First-principles data

Crystal, Space group, Case, Method, Remark, Result, experimental value
ordered W0.5Mo0.5Ru3, "P-3m1, #164", "(10-10)-oriented surface, 9.4 Å thick film", HSE06, -, work function Φ 4.4 eV, -
LaBiO3, P21/c, "(010) surface, 9.5 Å film", HISS+SOC, -, IP 5.8 eV, -
AgCuAl, P21/m, "(010) surface, 6.6 Å film", vdW-DF-C09, -, surface formation energy 1.4 J/m2, -
Nb3Au2, -, "film with its surfaces parallel to the (110) planes, roughly 10 Å in thickness, outermost Nb sites occupied by Ta", r2SCAN, -, calculated band gap 0.0 eV, -
AgHg2AlS4, "I-42m, #121", "(100)-oriented surface, 8.6 Å thick film", HSE06, -, calculated smallest direct gap 2.581 eV, -
NbMoWSSe5, Cm, -, SCAN+rVV10, -, N(E) within ~0.4 eV of EF 0.340 states/eV per atom, -
ZrTi6Sb6, "P6/mmm, #191", -, optB88-vdW, -, N(E) within ~0.4 eV of EF 0.601 states/eV per atom, -
Fr2RbNbTe4, "I-42m, #121", "(100)-oriented surface, 13.8 Å thick film", HSEsol, "doubtful: the cells may differ in a second way, such as a distortion that only some of them made, so their differences needn't come from the stated change", IP 5.2 eV, -
β-TaNO, -, -, HSE06, -, lattice parameter a 4.966 Å; b lattice parameter 5.027 Å; c-axis length 5.170 Å; conventional unit cell angle β 99.72 deg, "a = 4.967, b = 5.035, c = 5.183 Å (baddeleyite (monoclinic), 300 K, powder XRD, on the paper's own axes)"
Na3MgHP2O8, "P-1, #2", "Si-for-P substitution (SiP), 1/6 substitution", r2SCAN, -, calculated largest energy gap near the Fermi level 5.464 eV; calculated energy separation between the highest filled and lowest empty states 0.164 eV, -
Sc4Pt2CuZn, -, "film with its surfaces parallel to the (11-20) planes, ≈9-Å-thick layer, film plane {110} in the underlying cubic frame, outermost Cu exchanged for Ni", WC, -, work function Φ 3.0 eV, -
AuCuSn2, P-1, "Pt substituting for Au (site 1 of 2), 1 in 6", N12, doubtful: it includes the strain energy of another functional's geometry, substitutional energy -0.9 eV, -
NaMg2InSe4, "I-42m, #121", "(100)-oriented surface, 9.4 Å thick film", PBEsol+D3, doubtful: it includes the strain energy of another functional's geometry, surface formation energy 0.8 J/m2, -
BaCuCrAs2, "I-4m2, #119", -, PBEsol, -, lattice parameter a 4.050 Å; c-axis length 12.71 Å; crystallographic density Dx 6.417 g/cc; average nearest-neighbor distance 2.629 Å; shortest interatomic distance d_min 2.438 Å, -
Mg2NiAg, "Fm-3m, #225", "Cu-for-Ag substitution (CuAg), 1/8 substitution", LDA (VWN), -, N(E) within ~0.4 eV of EF 0.422 states/eV per atom, -
aluminium diboride, "P6/mmm, #191", "Ag-for-Al substitution (AgAl), 1/24 substitution", WC, -, N(E) within ~0.4 eV of EF 0.130 states/eV per atom, -